Computed values

compound; symmetry; case; theory; remark; result; expt.
La₅Ni₃Ga₂Si₃IF; R3m; -; r2SCAN+rVV10; -; mean atomic volume 22.5 Å^3/atom; -
ordered BeTe₀.₂₅Se₀.₇₅; Pmn2₁; -; DFT (r2SCAN); -; high-frequency dielectric constant ε∞ (r2SCAN) 5.94; -
Al2Te3; Cc; (010) surface; r2SCAN+rVV10; -; surface energy 0.44 J m⁻²; -
tin telluride (SnTe); P6₃mc; -; r2SCAN+rVV10; -; "ionisation energy of a hydrogen-like donor 10.3 meV; effective Bohr radius of a hydrogenic donor 16.1 angstrom; total (electronic + ionic) dielectric constant ε0 for screening of a point charge 41.6"; -
Cu₃Cd₂In₃Si₄S₁₆; P4̄; -; hybrid DFT (HSE06); -; "theoretical smallest direct gap 2.82 eV; theoretical Eg^SOC 2.62 eV"; -
Ni6NbMo2SbO17; R3; -; r2SCAN+U+rVV10; -; bulk modulus K 91 GPa; -
Mg2TiO4; P2/c; (012) surface; DFT (r2SCAN); -; surface energy 1.58 J m⁻²; -
NaAgGeSeS₂; Cc; -; hybrid DFT (HSE06); -; "theoretical smallest direct gap 2.37 eV; theoretical Eg^SOC 2.27 eV"; -
Mg₃Ga₈Al₂Sn₃P₁₆; P4̄2c; -; the study of doping limits (r2SCAN, against HSE06's band edges); -; "n-type Fermi-level pinning position below the conduction band edge 0.76 eV; lowest Fermi level attainable by p-type doping, referenced to the VBM 0.86 eV; min(n-type doping limit below CBM, p-type doping limit above VBM) 0.76 eV"; -
KRhTe; P4/nmm; -; r2SCAN+rVV10; -; bulk modulus K 26 GPa; -
BaHfSeS₂; Pnma; -; DFT (r2SCAN); -; mean atomic volume 25.3 Å^3/atom; -
BaHfSi₃O₉; P6̄c2; -; DFT (r2SCAN); -; mean atomic volume 14.2 Å^3/atom; volume = 14.20 Å³/atom (diffraction)
TiSi2(BH4)4F8; F-43m; -; hybrid DFT (HSE06); -; theoretical energy gap 5.40 eV; -
TaRh3Pt4; P4/mmm; no spin; DFT (r2SCAN); -; "D_calc 17.64 g/cc; cohesive energy per atom 6.11 eV/atom; density of states at the Fermi level 1.054 per eV per atom"; -
Nb2ReRuAu2; P4mm; (001) surface; DFT (r2SCAN); on the second side of (001), next to Au; "r2SCAN activation energy for dissociation of adsorbed H₂O 1.27 eV; energy barrier for dissociating gaseous H₂O on the surface (r²SCAN) 1.02 eV; H₂O dissociated-state energy with the fragments next to each other (r2SCAN meta-GGA) 0.61 eV; r2SCAN saddle-point energy for H₂O dissociation 1.02 eV"; -
CsTlMgSnO4; R3; -; hybrid DFT (HSE06); -; heat of formation -1.63 eV/atom; -
strontium metatantalate (SrTa₂O₆); P4/mmm; -; hybrid DFT (HSE06); -; theoretical smallest direct gap 4.23 eV; SrTa2O6 (orthorhombic, Pnma): band gap = 4.4 eV
Mo2Te3Se; P21/m; -; r2SCAN+rVV10; -; "D_calc 7.37 g/cc; decomposition energy (negative if stable) 15 meV per atom; cohesive energy per atom 4.11 eV/atom"; -
La3BiO3; C2/m; -; HSE06 with spin-orbit coupling; -; "offset of the lowest direct bandgap above the fundamental bandgap (HSE06 hybrid functional with spin–orbit interaction) 0.27 eV; Eg(HSE06) − Eg(HSE06+SOC) 0.18 eV"; -
Ga₄Rh₂O₉; P3̄c1; Zn substitutional on Ga; r2SCAN, against HSE06's band edges; -; "dopant acceptor level above the VBM 0.65 eV; ionization energy of the deepest defect level, measured from the nearer band edge 0.65 eV"; -
AgNb3F18; R-3; -; r2SCAN+rVV10; the magnetic order is undecided; magnetization M 0.09 μB per atom; -
MgNi; Fd3̄m; -; DFT (r2SCAN); -; "elastic shear modulus 55 GPa; modulus of elasticity 134 GPa"; -
LaTaN₂; R3̄m; (101̄4)-oriented surface; DFT (r2SCAN); -; work function 1.83 eV; -
SmRu₂Si₂; I4/mmm; -; DFT (r2SCAN); -; mean atomic volume 16.9 Å^3/atom; -